{"compound": "Na3As", "space_group": "Fm-3m", "system": "-1% uniaxial strain along [110]", "method": "DFT-PBEsol", "remark": "without LO-TO splitting", "highest zone-center phonon frequency [cm-1]": 182}
{"compound": "vacancy-ordered double perovskite Cl6Cs2Sn", "method": "PET-OMat-S (machine-learned potential)", "remark": "without LO-TO splitting", "highest zone-center phonon frequency [cm-1]": 280, "experiment": "highest zone-centre phonon 308 cm⁻¹ (vacancy-ordered double perovskite, powder, Raman spectroscopy)"}
{"compound": "Ge2SSe", "space_group": "Pmn21, no. 31", "method": "rVV10", "remark": "without LO-TO splitting", "highest zone-center phonon frequency [cm-1]": 287}
{"compound": "GaMnPt", "space_group": "F-43m, no. 216", "method": "PET-OMat-S (machine-learned potential)", "remark": "not the ground state; without LO-TO splitting", "highest zone-center phonon frequency [cm-1]": 188}
{"compound": "B20 CoSi", "space_group": "P213, no. 198", "method": "DFT-PBE", "remark": "without LO-TO splitting", "highest zone-center phonon frequency [cm-1]": 424, "experiment": "highest zone-centre phonon 423.4 cm⁻¹ (B20 cubic, single crystal, 40 K, inelastic neutron scattering)"}
{"compound": "HfNb3O8", "space_group": "C2/m, no. 12", "method": "PET-OMat-S (machine-learned potential)", "remark": "without LO-TO splitting", "highest zone-center phonon frequency [cm-1]": 666}
{"compound": "orthorhombic PtSi", "space_group": "Pnma", "system": "at 3 GPa", "method": "PET-MAD-S 1.6 (machine-learned potential)", "remark": "without LO-TO splitting", "highest zone-center phonon frequency [cm-1]": 390}
{"compound": "Ge5Si3Sn2", "space_group": "I-4m2, no. 119", "method": "DFT-PBEsol", "remark": "without LO-TO splitting", "highest zone-center phonon frequency [cm-1]": 379}
{"compound": "C15 Al2Sc", "system": "under 10 GPa", "method": "DFT-PBE", "remark": "without LO-TO splitting", "highest zone-center phonon frequency [cm-1]": 545}
{"compound": "InN2Sc", "space_group": "P4/mmm, no. 123", "method": "DFT-PBEsol", "remark": "without LO-TO splitting", "highest zone-center phonon frequency [cm-1]": 508}
{"compound": "Mg3S5TeZn3", "space_group": "P3m1, no. 156", "method": "PET-OMAD-S (machine-learned potential)", "remark": "without LO-TO splitting", "highest zone-center phonon frequency [cm-1]": 386}
{"compound": "Al2Ru", "space_group": "I4/mmm, no. 139", "method": "optB88-vdW", "remark": "without LO-TO splitting", "highest zone-center phonon frequency [cm-1]": 441}